First-principles data

Formula, Space group, System, Method, Result, experimental value
Mn5Fe3Si16, "P4/mmm, no. 123", -, r2SCAN, shear modulus G 127 GPa; Young's modulus of elasticity 312 GPa, -
Y4InTe3, "Cmmm, no. 65", -, r2SCAN+rVV10, current spin polarization (I_maj − I_min)/(I_maj + I_min) 0.00 %; square root of the Fermi-surface average of v_F² 5.97 10⁵ m/s; minimum plasma energy ħω_p over all directions 3.28 eV; resistivity scaling figure of merit ρ_0 × λ 26.5 10⁻¹⁶ Ω m²; ρλ along the best axis 24.6 10⁻¹⁶ Ω m²; ρ × λ (worst-case axis) 27.9 10⁻¹⁶ Ω m², -
YThB5, "Pnma, no. 62", -, r2SCAN, "absolute ratio of negative- to positive-Grüneisen mode contributions to thermal expansion at 300 K, calculated with r²SCAN 0.00 %; mean linear thermal expansion coefficient at 300 K within the full quasi-harmonic approximation (r2SCAN) 5.9 10⁻⁶/K; isochoric thermal pressure coefficient γ_V over the range 300 to 1000 K from r²SCAN 3.07 MPa/K", -
LiMg2BTe4, "I-42m, no. 121", -, "B3LYP, of the electrons alone, at long wavelengths", birefringence magnitude 0.049; refractive index n 2.351, -
Rh2O3(II), -, -, HSE06, calculated lowest direct bandgap 2.54 eV; calculated E_g (with SOC) 2.54 eV, "Rh2O3 (I, R-3c): band gap 1.4 eV; Rh2O3 (III, Pbca): band gap 1.2 eV"
rutile CrO2, "P42/mnm, no. 136", -, r2SCAN+U, bulk modulus 244 GPa, "bulk modulus 235 GPa (powder, high-pressure X-ray diffraction)"
LiGaAl2SnAs4, "R3m, no. 160", temperature: 300, Boltzmann equation in the hybrid HSE06, "average lattice thermal conductivity at 300 K from the Boltzmann transport equation (HSE06) 11.85 W/mK; smallest eigenvalue of the HSE06 κ_l tensor at 300 K 2.79 W/mK; κ_L,max/κ_L,min (HSE06, 300 K) 5.9; HSE06 average phonon linewidth-to-frequency ratio at 300 K 1.1 %; relative coherence contribution to the lattice thermal conductivity at 300 K (BTE, HSE06) 1.54 %", -
TiVCo2Sb2, "I-42d, no. 122", -, r2SCAN, net spin moment 0.17 μ_B/atom, -
SrZnOTe, "R3m, no. 160", -, r2SCAN, formation energy from the elements -1.83 eV atom⁻¹, -
NaMgBr3, "Pnma, no. 62", temperature: 300, Boltzmann equation in r2SCAN, "mean ratio of phonon line width to phonon frequency at 300 K (DFT-BTE, r2SCAN) 8.80 %", -
TiNb2B, "Cmcm, no. 63", -, r2SCAN, density 7.09 g/cc; ΔE vs. competing phases 63 meV/atom; cohesive energy E_c 6.32 eV atom⁻¹; electronic density of states at the Fermi level N(E_F) 1.02 per eV per atom, -
KBa3Ta4O12, "Im-3m, no. 229", -, r2SCAN, formation energy from the elements -3.12 eV atom⁻¹, -
CdGa6As4Se4, "F-43m, no. 216", -, r2SCAN+rVV10, shear modulus G 31 GPa; Young's modulus of elasticity 79 GPa, -
wurtzite BeO, "P63mc, no. 186", -, r2SCAN+rVV10, calculated lowest direct bandgap 8.54 eV, band gap 10.6 eV
Cs2Si2Te5, "P213, no. 198", -, HSE06, calculated bandgap 2.20 eV, -
TaOBr3, P42/mnm, -, "r2SCAN, of the electrons alone, at long wavelengths", birefringence magnitude 0.142; refractive index n 2.027, -